DFT results

Task: estimate the GGA-PBE result for tetragonal LuInAl2As4 (space group #123).
Answer: density of states within about 0.2 eV of the Fermi level 0.328 states/eV per atom

Task: estimate the SevenNet-0 (machine-learned potential) result for Ba2MnS3 (space group P-6) (remark: doubtful: it relaxed to a cell whose proportions differ from the given one's by over 8%; without LO-TO splitting).
Answer: highest zone-center phonon frequency 383 cm⁻¹

Q: What does GGA-PBEsol give for monoclinic CdMnSe2 (space group #6) (+1% biaxial strain in the (100) plane)?
A: The net magnetic moment is 0.0 μB per atom.

Q: What does GGA-PBEsol give for a sheet of WMoO6?
A: The lattice constant a is 3.715 Å, the lattice constant b is 3.806 Å, the mean distance to the nearest neighbour is 1.781 Å and the height between the outermost atoms is 6.321 Å.

Q: What does LAK give for Sc3InN4 (space group R-3m) (-2% biaxial strain in the (0001) plane)?
A: The hole mass (harmonic mean over directions) is 0.421 m_e.

Task: estimate the r²SCAN result for a sheet of MgPbO2.
Answer: calculated band gap 3.1 eV

Task: estimate the PET-OMat-S (machine-learned potential) result for rhombohedral VNbSi2 (space group #166).
Answer: elastic constant C44 95.31 GPa, Poisson's ratio (Hill average) 0.355, longitudinal speed of sound in a polycrystal 6.439 km/s, transverse speed of sound in a polycrystal 3.049 km/s and elastic Debye temperature 406.5 K

Q: What does r²SCAN give for tetragonal Ca2ZrSnO6 (space group #87)?
A: The density is 4.961 g/cm³, the mean distance to the nearest neighbour is 2.133 Å, the lattice constant a is 5.627 Å, the lattice constant c is 8.162 Å and the mean distance from the Ca site to its 12 nearest neighbours is 2.858 Å.

Q: What does PET-OMat-S (machine-learned potential) give for tetragonal CoRu3AgCd3 (space group #99)?
A: The volume is 17 Å³ per atom.

Task: estimate the SevenNet-0 (machine-learned potential) result for cubic HgSO4 (space group #216).
Answer: elastic constant C11 28.09 GPa, elastic constant C12 29.65 GPa and elastic constant C44 -5.22 GPa

Q: What does rev-vdW-DF2 give for monoclinic ordered GeS0.25Se0.75 (space group #6) (-0.8% biaxial strain in the (001) plane) (remark: doubtful: the k-points may have missed a band edge, or a crossing of bands)?
A: The mean electron effective mass is 0.23 electron masses.

Q: What does GGA-PBEsol give for monoclinic PbSnSSe (space group #5)?
A: The energy relative to the P2/m order is -5.598 meV/atom.

Task: estimate the GGA-PBE result for a sheet of LaScGeI2 (remark: doubtful).
Answer: electron affinity 4.6 eV

Q: What does r²SCANh give for cubic perovskite PbHfO3?
A: The calculated smallest direct gap is 3.571 eV.
In the lab, PbHfO3 (perovskite, Pbam) shows a band gap of 3.4 eV (optical measurement).

Task: estimate the PBE+D3(BJ) result for trigonal ZrSnO4 (space group #164).
Answer: volume 14 Å³ per atom

Q: What does SevenNet-0 (machine-learned potential) give for weberite-type Na2NiAlF7 (+1.2% shear strain between [100] and [001])?
A: The energy relative to the unstrained cell is 0.154 meV/atom and the shear stress is 0.335 GPa.